Simulation summary

magnesium metavanadate [P-1, No. 2] was studied in r2SCAN, where its formation energy per atom equals -2.66 eV per atom. When MgV2O6 (C2/m) is measured, the formation enthalpy is -2200 kJ/mol (298 K, Kubaschewski's thermochemical tables).

Within r2SCAN+U, Ti2Mn3Li3O10 [P-1, No. 2] is found to have a formation energy per atom of -2.50 eV per atom.

Within r2SCAN, Al2Pd5 [Ibam, No. 72] is found to have a formation energy per atom of -0.69 eV per atom.

Within r2SCAN, Co3Ge2Si [P1] is found to have a formation energy per atom of -0.15 eV per atom.